Computed values

crystal & symmetry & case & method & remark & result & observed \\
\hline
RhIrAl2 & P4/mmm & - & PET-OMAD-S (machine-learned potential) & - & stiffness matrix element C44 121.6 GPa; polycrystalline Poisson's ratio ν (Hill average) 0.281; v$_{L}$ (polycrystal) 5.661 km/s; transverse elastic wave velocity in the polycrystal 3.126 km/s; Debye temperature from elastic constants 438.6 K & - \\
B2NP & P-4m2 & - & PBE0@PBE & - & calculated minimum direct energy gap 2.829 eV & - \\
InBN2 & P-4m2 & - & DFT (PBEsol) & - & transverse elastic wave velocity in the polycrystal 4.210 km/s; Debye temperature from elastic constants 650.0 K & - \\
tetragonal Ru$_{2}$TaTi & P4/mmm & - & DFT (PBEsol) & - & atomic volume 14.8 Å^3/atom & - \\
defect chalcopyrite Ga$_{2}$CdS$_{4}$ & - & - & DFT (PBEsol) & - & hole conductivity effective mass (directional harmonic mean) 0.471 mₑ; G$_{Hill}$ 22.81 GPa; isotropic Young's modulus in the Voigt–Reuss–Hill (VRH) scheme 57.77 GPa; stiffness matrix element C11 60.14 GPa; stiffness matrix element C12 27.10 GPa & hole mass = 0.59 m_e (single crystal, 10 K, analysis of measured exciton spectra) \\
LuCd & Pm-3m & on the lattice of LuZn & DFT (PBEsol) & - & calculated energy gap 0.00 eV & - \\
tetragonal Al$_{2}$PtRh & P4/mmm & - & DFT (PBEsol) & without LO-TO splitting & highest-frequency Γ mode without LO–TO splitting 390 1/cm & - \\
rhombohedral ZrAlC$_{2}$ & R$\bar{3}$m & - & DFT (PBE) & - & formation energy -0.09 eV per atom & - \\
orthorhombic Sn$_{3}$SiO$_{8}$ & Immm & - & DFT (PBEsol) & - & electron effective mass 0.22 mₑ & - \\
rhombohedral RbO$_{3}$Br & R3m & - & HSE06@PBE & - & calculated energy gap 5.26 eV & - \\
WRu2Pt & Fm-3m & - & DFT (PBEsol) & - & formation energy 0.20 eV per atom & - \\
ScYGaN3 & P3m1 & - & B3LYP & - & calculated energy gap 2.32 eV & - \\
hexagonal close-packed Zn & - & - & DFT (PBEsol) & - & ab-plane ρ × λ 10.13 10⁻¹⁶ Ω m²; ρλ figure of merit for c-axis transport 7.896 10⁻¹⁶ Ω m² & - \\
rutile GeO$_{2}$ & - & at 4 GPa & DFT (PBE) & - & hole conductivity effective mass (directional harmonic mean) 1.312 mₑ & - \\
cristobalite-like GeSe2 & I-42d & - & rSCAN & - & electron effective mass 0.71 mₑ & - \\
orthorhombic Al$_{3}$P$_{2}$As & Imm2 & - & DFT-LDA & - & atomic volume 20.7 Å^3/atom & - \\
zuktamrurite (FeP$_{2}$) & - & - & GW (G0W0 from PBE) & - & calculated minimum direct energy gap 0.986 eV & - \\
cubic Hf$_{3}$BPb & Pm$\bar{3}$m & - & DFT (PBEsol) & - & density 13.13 g/cc; mean distance to the closest neighbouring atom 2.473 Å; unit-cell edge length a 4.567 Å; average of the 2 shortest interatomic distances from the Hf site 2.284 Å & - \\
cubic CuAgRhRu & F$\bar{4}$3m & - & DFT (PBEsol) & - & lowest q = 0 optical phonon frequency ν$_{opt}$ (minus sign if imaginary) 133.5 1/cm & - \\
tetragonal Al$_{2}$GaScN$_{4}$ & P$\bar{4}$2m & ε$_{biax}$ = +1.2% in the (001) plane & DFT (PBEsol) & - & unit-cell edge length a 4.565 Å; lattice parameter c 4.493 Å; density 3.985 g/cc; mean distance to the closest neighbouring atom 1.944 Å; shortest Al–neighbor distance in the first coordination shell 1.920 Å; longest Al bond length in the first coordination shell 1.920 Å & - \\
AlB2-type HfB$_{2}$ & P6/mmm & at 5 GPa & DFT (PBEsol) & - & resistivity ρ at 300 K 4.4 μΩ-cm & HfB2 (P6/mmm) at ambient pressure: resistivity = 10 μΩ cm \\
hexagonal NiSb & P6$_{3}$/mmc & lattice parameters set to NiAs values & r2SCAN meta-GGA & - & DOS within ~0.2 eV of E$_{F}$ 0.271 states/eV per atom; Fermi velocity averaged over the Fermi surface 10.17 10⁵ m/s; maximum local spin moment 0.000 μB & - \\
cubic In$_{2}$PtLi & Fm$\bar{3}$m & - & DFT-LDA & - & DOS within ~0.2 eV of E$_{F}$ 0.246 states/eV per atom; Fermi velocity averaged over the Fermi surface 10.89 10⁵ m/s & - \\
Zr2HfC3 & P-3m1 & - & DFT (PBEsol) & doubtful & unscreened plasma energy in the basal plane 3.249 eV & - \\